Within DFT-PBE, Ga1 In2 P1 Sb2 (space group P3m1) is found to have a V/N of 31.2 Å³ per atom.
Within DFT-PBEsol, In1 N2 Sc1 (space group P4/mmm) (-3% [110] uniaxial strain, lateral dimensions fixed) is found to have an E(ε) − E(0) of 13.00 meV/atom and a uniaxial stress (+ tensile, − compressive) of -12.25 GPa.
Within DFT (LDA), MnRu2CoGe2 (space group P3m1) is found to have a DOS near EF (about ±0.2 eV) of 0.497 states/eV per atom, a spin polarization P close to the Fermi level of 68.74 % and a largest atomic spin magnetic moment of 2.943 μB.
TiGeO4 (space group Cmmm) (+2% biaxial strain in the (100) plane) was studied in PBE+U, where its E(ε) − E(0) equals 12.91 meV/atom and its average in-plane normal stress (+ tensile, − compressive) equals 9.388 GPa.
A sheet of MoS2 (-1.2% biaxial strain in its plane) was studied in DFT-PBEsol, where its CBM depth below vacuum equals 3.99 eV.
NiPt (space group R-3m) was studied in DFT (LDA), where its net spin moment equals 0.46 μB/atom. When NiPt (disordered, Fm-3m) is measured, the saturation moment per atom is 0.25 μB (disordered, vibrating sample magnetometer).
Within DFT-PBE, Mn1 Se1 (space group R3̄m) is found to have an a of 3.823 Å, a lattice constant c of 9.322 Å, a crystallographic density Dx of 5.655 g cm⁻³, an average nearest-neighbour interatomic distance of 2.699 Å, a shortest center-to-vertex distance in the Se coordination polyhedron of 2.699 Å and a longest center-to-vertex distance in the Se coordination polyhedron of 2.699 Å. As measured, Mn1 Se1 (Fm-3m) has a density of 5.45 g/cm³.
MgZn2Te3 (space group Cm) (+1% uniaxial strain along [100]) was studied in DFT (r2SCAN), where its V/N equals 30.4 Å³ per atom.
cubic Laves phase ZrW₂ (uniaxial [111] strain of -1.2%) was studied in DFT-PBEsol, where its calculated electronic band gap equals 0.00 eV. In experiments on unstrained ZrW2 (Fd-3m), the band gap is 0 eV (a metal, no gap).
Within DFT-PBEsol, Ge1 Si1 (space group Cm) (+0.75% shear deformation between [001] and [010]) is found to have a calculated minimum vertical band gap of 0.436 eV.
PtCuSn2 (space group Pnnm) (-3% biaxial strain in the (001) plane) was studied in DFT (LDA), where its DOS near EF (about ±0.2 eV) equals 0.408 states/eV per atom.
Within PET-OMat-S (machine-learned potential), D023 HfAl₃ is found to have a V/N of 17.2 Å³ per atom.
Within DFT-PBE, Ag2 Sc1 (space group I4/mmm) (uniaxial [110] strain of +0.5%) (remark: without LO-TO splitting) is found to have an ω_max(Γ) of 203 cm⁻¹.
Within DFT-PBEsol, PdNiGe2 (space group Pmn21) is found to have a DOS near EF (about ±0.2 eV) of 0.269 states/eV per atom.
Within DFT (r2SCAN), Br4 Li1 V1 (space group I4₁md) (remark: doubtful: it includes the strain energy of another functional's geometry) is found to have an enthalpy of formation of -1.40 eV atom⁻¹.
Ge1 Hf2 S8 Zr1 (space group P4̄2m) (under 5 GPa) was studied in HSEsol, where its calculated minimum vertical band gap equals 1.463 eV.
Co8 Cu2 Ta1 Ti1 (space group R3m) (-3% [0001] uniaxial strain, lateral dimensions fixed) was studied in DFT-PBEsol, where its average nearest-neighbour interatomic distance equals 2.378 Å, its shortest center-to-vertex distance in the Cu coordination polyhedron equals 2.610 Å and its longest center-to-vertex distance in the Cu coordination polyhedron equals 2.814 Å.
Within rVV10, AlB2N3 (space group Fmm2) is found to have a direction-averaged hole mass mh (harmonic mean) of 1.156 mₑ.
Within rSCAN, beta-LiAl (space group Fd3̄m) is found to have a DOS near EF (about ±0.2 eV) of 0.139 states/eV per atom.
Within r2SCAN+D3(BJ), orthorhombic SiS₂ (space group Ibam) is found to have an a of 5.499 Å, a cell length b of 9.601 Å, a lattice constant c of 5.517 Å, a crystallographic density Dx of 2.103 g cm⁻³ and an average nearest-neighbour interatomic distance of 2.131 Å. Experimentally, it has a = 5.564 Å (structure determination, on the paper's own axes) and a density of 2020 kg/m³ (298 K).
S1 Se1 Zn2 (space group P4̄m2) was studied in DFT-PBE, where its a equals 3.954 Å, its lattice constant c equals 5.588 Å, its crystallographic density Dx equals 4.595 g cm⁻³ and its average nearest-neighbour interatomic distance equals 2.400 Å.
Ge1 N4 Si1 Zn2 (space group P2₁) (uniaxial [100] strain of -1%) was studied in DFT-PBE, where its a equals 5.344 Å, its cell length b equals 5.159 Å, its lattice constant c equals 6.429 Å, its crystallographic density Dx equals 5.387 g cm⁻³, its average nearest-neighbour interatomic distance equals 1.854 Å and its shortest center-to-vertex distance in the Ge coordination polyhedron equals 1.858 Å.
Within SevenNet-l3i5+D3(BJ) (machine-learned potential), Sc5InN6 (space group P2/m) is found to have a minimum optical phonon frequency ω_min at the Γ point (imaginary modes negative) of 129.2 cm⁻¹.
demicheleite-(Br) (BiSBr) (space group Pnma) was studied in PBE0@PBE, where its calculated minimum vertical band gap equals 3.417 eV. Experiment gives BiSBr (Pnma) a smallest direct gap of 1.97 eV (nanostructure, diffuse reflectance).